DFT results

## (11-20) trigonal Hg2Se3Zn surface (space group No. 156), 10.5 Å film
HSE06 results
computed band gap: 1.43 eV

## LuCu2O4 (space group I41/a)
GGA-PBEsol results
computed band gap: 0.00 eV

## (010) orthorhombic HfRuSi surface (space group No. 62), 8.1 Å film
HSE06 results
computed band gap: 0.00 eV

## (100) tetragonal AlY2Zn2 surface (space group No. 127), 10.4 Å film
r2SCAN+rVV10 results
computed band gap: 0.00 eV

## FeCoNi2 (space group P-3m1)
HISS results
computed band gap: 0.00 eV

## (11-20) trigonal AlAs2In2N surface (space group No. 156), 7.9 Å film
HSEsol results
computed band gap: 1.13 eV

## trigonal Hg3Mg6S5SeTe3 (space group No. 157)
r2SCAN+D3(BJ) results
computed band gap: 0.69 eV

## SSc2Si, slab cut parallel to the (11-20) plane, about 7 Å thick ({110} on the underlying cubic axes), with Y for the outermost Sc
HSEsol+SOC results
computed band gap: 0.00 eV

## rhombohedral InSe, free-standing 2D crystal, 1 layer
LDA results
computed band gap: 1.44 eV
expt.: InSe (gamma, layered, R3m): optical gap 1.9 eV (few layers, 2 layers, photoluminescence)

## monoclinic ordered Cd0.4Hg0.2Zn0.4S (space group No. 8)
r²SCAN results
computed band gap: 1.35 eV

## orthorhombic RuZr (space group No. 63)
BLYP results
computed band gap: 0.00 eV

## (110) tetragonal CN3Nb2Ti2 surface (space group No. 123), 4.3 Å film
HISS results
computed band gap: 0.00 eV

## (100) tetragonal CrIr2Rh surface (space group No. 139), 5.7 Å film
r²SCAN results
computed band gap: 0.00 eV

## Mg3Sc3Pd2Au (space group P-62m), (10-10) surface, 12.4 Å film
HSE12 results
computed band gap: 0.00 eV

## tetragonal MgPtRhTi (space group No. 111)
GGA-PBEsol results
computed band gap: 0.00 eV

## (101) tetragonal Bi2SiTi4 surface (space group No. 140), 8.9 Å film
HSE06 results
computed band gap: 0.00 eV

## (001) monoclinic BrCuI2 surface (space group No. 11), 10.3 Å film
r2SCAN+D3(BJ)-ATM results
computed band gap: 0.00 eV

## rhombohedral AlCu2PtSc4 (space group No. 166)
r2SCAN+SOC results
computed band gap: 0.00 eV

## orthorhombic O3SiZn (space group No. 30)
GGA-PBEsol results
computed band gap: 2.77 eV

## monoclinic Al5GaS6 (space group No. 8)
TPSSh results
computed band gap: 2.30 eV

## (110) orthorhombic GaS8Ti2V2 surface (space group No. 44), 14.5 Å film
HSE06 results
remark: doubtful
computed band gap: 0.65 eV

## (001) orthorhombic Au5Cu6Zn surface (space group No. 71), 5.9 Å film
HSE06 results
computed band gap: 0.00 eV

## ZrNb7Ni (space group Imm2)
r2SCAN+rVV10 results
computed band gap: 0.00 eV

## Ba2Sc2Sb2P (space group I4/mmm), (100) surface, 7.4 Å film
r2SCAN+SOC results
computed band gap: 0.00 eV

## (001) orthorhombic Ge3Zr surface (space group No. 63), 11.5 Å film
HISS results
computed band gap: 0.00 eV

## monoclinic Cu3NaS2SeTeZr (space group No. 8)
HSE06 results
computed band gap: 2.43 eV

## (010) orthorhombic Cl3Li2Tl surface (space group No. 71), 5.1 Å film
r2SCAN+SOC results
computed band gap: 4.48 eV

## orthorhombic Al12Ta3W (space group No. 71)
vdW-DF3-opt1 results
computed band gap: 0.00 eV

## (010) monoclinic BrHOSr surface (space group No. 12), 4.2 Å film
HISS results
computed band gap: 6.20 eV

## Ta8Nb3 (space group C2/m), (110) surface, 4.4 Å film
HSE06 results
computed band gap: 0.00 eV

## YGaF6 (space group Fm-3m), (001) surface, 4.1 Å film
HSE06 results
computed band gap: 6.36 eV

## rhombohedral Ge3Se5Y8 (space group No. 166)
BEEF-vdW results
computed band gap: 0.00 eV